{"compound": "Mo2Nb2CrO14", "space_group": "Cm, #8", "method": "HSE", "theoretical direct gap Eg^dir [eV]": 3.09, "theoretical Eg^SOC [eV]": 2.83}
{"compound": "GaZnMgS3Cl", "space_group": "P21/m, #11", "method": "HSE", "theoretical direct gap Eg^dir [eV]": 3.59, "ρ_calc [g cm⁻³]": 3.09, "formation energy with respect to competing phases [meV/atom]": 39}
{"compound": "MgK2SiS4", "space_group": "P4/nbm, #125", "method": "HSE", "theoretical direct gap Eg^dir [eV]": 4.17}
{"compound": "AlCu2BS4", "space_group": "I-4, #82", "method": "HSE", "theoretical direct gap Eg^dir [eV]": 3.00}
{"compound": "NiBiAgTeO6", "space_group": "Pc, #7", "method": "r²SCANh", "theoretical direct gap Eg^dir [eV]": 3.07, "ρ_calc [g cm⁻³]": 8.25, "formation energy with respect to competing phases [meV/atom]": 67}
{"compound": "Ag4LiF5", "space_group": "I4, #79", "method": "HSE", "theoretical direct gap Eg^dir [eV]": 1.77}
{"compound": "Na2CaTaAs3", "space_group": "Pnma", "method": "r²SCAN", "theoretical direct gap Eg^dir [eV]": 1.17}
{"compound": "ZnBeP4", "space_group": "Pbca, #61", "method": "HSE", "theoretical direct gap Eg^dir [eV]": 1.81}
{"compound": "AuPS", "space_group": "Pnma", "method": "r²SCAN", "theoretical direct gap Eg^dir [eV]": 0.27}
{"compound": "In2SbP", "space_group": "I-42d, #122", "method": "HSE06+D3", "theoretical direct gap Eg^dir [eV]": 0.99, "theoretical Eg^SOC [eV]": 0.86, "ρ_calc [g cm⁻³]": 5.53, "formation energy with respect to competing phases [meV/atom]": 22}
{"compound": "HfBaSe2S", "space_group": "Pnma, #62", "method": "HSE", "theoretical direct gap Eg^dir [eV]": 1.43, "theoretical Eg^SOC [eV]": 1.37}
{"compound": "InCsTe2", "space_group": "C2/c, #15", "method": "HSE", "theoretical direct gap Eg^dir [eV]": 2.31, "theoretical Eg^SOC [eV]": 2.03, "experiment": "InCsTe2 (I4/mcm): band gap 2.16 eV"}
{"compound": "ReBi4NaO10", "space_group": "P-1, #2", "method": "HSE", "theoretical direct gap Eg^dir [eV]": 2.67, "ρ_calc [g cm⁻³]": 8.74}
{"compound": "SnSi4", "space_group": "I41/a", "method": "HSE", "theoretical direct gap Eg^dir [eV]": 1.71, "theoretical Eg^SOC [eV]": 1.04}
{"compound": "Ba4Al6O12Te", "space_group": "I-43m", "method": "HSE", "theoretical direct gap Eg^dir [eV]": 3.71}
{"compound": "VZn2O4", "space_group": "Imma, #74", "method": "HSE", "theoretical direct gap Eg^dir [eV]": 2.99, "ρ_calc [g cm⁻³]": 5.50, "formation energy with respect to competing phases [meV/atom]": 55, "experiment": "VZn2O4 (Fd-3m): density 5200 kg/m³"}
{"compound": "Ga2CuAgO4", "space_group": "P-6m2, #187", "method": "HSE", "theoretical direct gap Eg^dir [eV]": 3.08, "theoretical Eg^SOC [eV]": 1.69, "ρ_calc [g cm⁻³]": 6.76, "formation energy with respect to competing phases [meV/atom]": 43}
{"compound": "BeSi4O9", "space_group": "C2, #5", "method": "HSEsol", "theoretical direct gap Eg^dir [eV]": 7.40, "ρ_calc [g cm⁻³]": 2.68, "formation energy with respect to competing phases [meV/atom]": 23}
{"compound": "SrBaSi3O8", "space_group": "P21/c, #14", "method": "HSE", "theoretical direct gap Eg^dir [eV]": 6.16}
{"compound": "AgSbO3 (silver antimonate)", "space_group": "R-3c, #167", "method": "HSE", "theoretical direct gap Eg^dir [eV]": 1.17, "ρ_calc [g cm⁻³]": 7.79, "formation energy with respect to competing phases [meV/atom]": 118, "experiment": "AgSbO3 (Fd-3m): band gap 2.3 eV (powder, spectroscopic ellipsometry)"}
{"compound": "Ga4Zn3Ge3N10", "space_group": "P21, #4", "method": "HSE", "theoretical direct gap Eg^dir [eV]": 3.04, "theoretical Eg^SOC [eV]": 3.04, "ρ_calc [g cm⁻³]": 6.09, "formation energy with respect to competing phases [meV/atom]": 11}
{"compound": "BiSbSeS2", "space_group": "Pnma, #62", "method": "HSE06+D3", "theoretical direct gap Eg^dir [eV]": 1.55, "theoretical Eg^SOC [eV]": 1.14, "ρ_calc [g cm⁻³]": 6.45, "formation energy with respect to competing phases [meV/atom]": 11}
{"compound": "zinc-blende gallium nitride", "method": "HSE", "theoretical direct gap Eg^dir [eV]": 3.00, "theoretical Eg^SOC [eV]": 3.00, "experiment": "band gap 3.28 eV, band gap 3.28 eV (zincblende)"}
{"compound": "CaCu2O2", "space_group": "I41/amd", "method": "HSE", "theoretical direct gap Eg^dir [eV]": 2.74}
{"compound": "NaBa4Lu3H6O6", "space_group": "R-3", "method": "r²SCAN", "theoretical direct gap Eg^dir [eV]": 4.19}
{"compound": "SnSiI8", "space_group": "P213", "method": "HSE", "theoretical direct gap Eg^dir [eV]": 2.87}
{"compound": "GdY2Sc3O12", "space_group": "P1, #1", "method": "HSE", "theoretical direct gap Eg^dir [eV]": 5.56}
{"compound": "MgBaSbF", "space_group": "P4/nmm, #129", "method": "HSE", "theoretical direct gap Eg^dir [eV]": 1.75, "theoretical Eg^SOC [eV]": 1.53}
{"compound": "GaCuGeTe4", "space_group": "I-4, #82", "method": "HSE", "theoretical direct gap Eg^dir [eV]": 1.22}
{"compound": "AgSbS2 (silver antimony sulfide)", "space_group": "Pnma, #62", "method": "HSE", "theoretical direct gap Eg^dir [eV]": 2.04, "experiment": "AgSbS2 (miargyrite, monoclinic, Cc): band gap 1.72 eV (powder, diffuse reflectance spectroscopy)"}
{"compound": "Ba5Ta2O11", "space_group": "Cmcm, #63", "method": "HSE", "theoretical direct gap Eg^dir [eV]": 4.52, "theoretical Eg^SOC [eV]": 4.47}
{"compound": "SrO2 (strontium peroxide)", "space_group": "I4/mmm, #139", "method": "r²SCAN0", "theoretical direct gap Eg^dir [eV]": 5.63, "ρ_calc [g cm⁻³]": 4.84, "formation energy with respect to competing phases [meV/atom]": -83, "experiment": "density 4.78 g/cm³ (tetragonal, 298 K)"}